Calculated properties

compound; space group; system; theory; remark; result; experiment
Zr5NbC2N4; P-6m2; -; PET-OMAD-S (machine-learned potential); -; "VRH shear modulus G 141.4 GPa; Hill Young's modulus E_H 350.9 GPa; elastic modulus C11 425.5 GPa; elastic modulus C12 140.4 GPa; elastic modulus C13 105.6 GPa; elastic modulus C33 478.1 GPa"; -
orthorhombic CaEuPdPtGe6; Amm2, No. 38; -; r2SCAN meta-GGA; -; V/N 20.0 Å^3/atom; -
monoclinic Ca4YScTe6; C2/m, No. 12; -; MACE-MPA-0 (machine-learned potential); -; V/N 30.5 Å^3/atom; -
orthorhombic Ti2Zr2BiSb; Cmcm, No. 63; -; DFT-LDA; doubtful: it includes the strain energy of another functional's geometry; ΔH_f -0.37 eV per atom; -
monoclinic ZrSn2S4Se2; Cm, No. 8; under biaxial strain of +1.5% in the (010) plane; HSE06+D3(BJ); -; calculated E_g 0.97 eV; -
triclinic Mo3WO12; P1, No. 1; under biaxial strain of -3% in the (001) plane; HSE06 hybrid DFT; -; calculated E_g 2.92 eV; -
tetragonal GdSnAl3; I4mm, No. 107; in the GdGaAl3 lattice; PBEsol+SOC; -; "density of states N(E) averaged over approximately E_F ± 0.2 eV 0.597 states/eV per atom; max. atomic spin moment m_s 6.678 Bohr magnetons; max. abs. orbital moment on a single atom 0.143 Bohr magnetons"; -
NaScIn2Cl6; R3; -; optB88-vdW; doubtful; V/N 26.4 Å^3/atom; -
Y6Zn3AlGa2; Immm; -; vdW-DF-cx; -; calculated E_g 0.00 eV; -
tetragonal Fe4Al3; I4/mmm, No. 139; uniaxial ε_[001] = +4.5%, ε_⊥ = 0; DFT (PBEsol); without LO-TO splitting; ω_max(Γ) 329 1/cm; -
NiY2GeO6; R-3; -; HSE06 hybrid DFT; -; "density 6.160 g/cm3; average distance from each atom to its closest neighbor 1.964 Å; unit-cell parameter a 5.435 Å; unit-cell edge length c 12.81 Å; average distance from the Ni site to its 6 nearest neighbors 2.053 Å"; -
Zn2Si; Fm-3m; -2% biaxial strain in the (001) plane; r²SCAN+D4; -; V/N 16.1 Å^3/atom; -
trigonal Ba3PbTa2O9; P-3m1, No. 164; -; r2SCAN meta-GGA; -; minimum optical phonon frequency ω_min at the Γ point (imaginary modes negative) -101.1 1/cm; -
monoclinic Ba3LaO4; C2/m, No. 12; -; SOGGA; -; ΔH_f -2.70 eV per atom; -
V3Cr5; P4/mmm; -; mBEEF; -; density of states N(E) averaged over approximately E_F ± 0.2 eV 0.590 states/eV per atom; -
orthorhombic CdPbGeO4; Pmc21, No. 26; under biaxial strain of +0.8% in the (100) plane; MACE-MPA-0 (machine-learned potential); -; average in-plane stress (tensile positive) 3.421 GPa; -
tetragonal Au2HgGeTe4; I-42m, No. 121; -; PET-MAD-S 1.6 (machine-learned potential); -; V/N 31.7 Å^3/atom; -
tetragonal Sc2AuO2; I4/mmm, No. 139; -; r2SCAN meta-GGA; -; "phonon contribution to the basal-plane electrical resistivity at 300 K 17.72 μΩ-cm; ρ_ph(300 K) along c 1877 μΩ-cm; electron-phonon coupling strength λ 0.482; electron mean free path (EMFP) at 300 K 8.428 nm"; -
orthorhombic BeCdZn2Se4; Pmm2, No. 25; -; DFT (PBEsol); -; V/N 22.2 Å^3/atom; -
hexagonal Mg2Ga; P63/mmc, No. 194; -; r²SCAN+rVV10; -; V/N 20.2 Å^3/atom; Mg2Ga (P-62c): volume = 20.15 Å³/atom (diffraction)
cubic NbAlCo4; F-43m, No. 216; -; LDA (VWN); -; "density of states N(E) averaged over approximately E_F ± 0.2 eV 1.213 states/eV per atom; max. atomic spin moment m_s 0.000 Bohr magnetons"; -
rhombohedral MgTl2Te4; R-3m, No. 166; -; HSE06+D3(BJ); doubtful; calculated E_g 0.39 eV; -
cubic Eu2FeH6; Fm-3m, No. 225; -; MACE-MPA-0 (machine-learned potential); -; minimum optical phonon frequency ω_min at the Γ point (imaginary modes negative) 114.6 1/cm; -
orthorhombic GaAl2N3; Immm, No. 71; -; DFT-LDA; -; V/N 8.5 Å^3/atom; -
trigonal LiMgTeI; P3m1, No. 156; -; PET-OMAD-S (machine-learned potential); -; ΔH_f -1.04 eV per atom; -
CaScCu2Pb2; P-3m1; +0.5% biaxial strain in the (0001) plane; DFT-LDA; -; calculated E_g 0.00 eV; -
Mg2SeTe; R-3m; -; HSE06 hybrid DFT; -; calculated minimum direct band gap 2.103 eV; -
tetragonal RhPtCu4; P4/mmm, No. 123; -; HISS; -; calculated E_g 0.00 eV; -
tetragonal Y6Pd2LiZn3; I4mm, No. 107; -; r²SCAN+SOC; -; V/N 22.5 Å^3/atom; -
monoclinic BaMg2Sb2; C2/c, No. 15; -; HSE06 hybrid DFT; doubtful: it includes the strain energy of another functional's geometry; energy per atom referenced to the I4/mmm structure 55.01 meV/atom; -
HfTi3Si2C6; P3m1; -; GLLB-SC; -; calculated E_g 1.67 eV; -
orthorhombic TiVB4; Immm, No. 71; -; HISS; -; calculated E_g 0.00 eV; -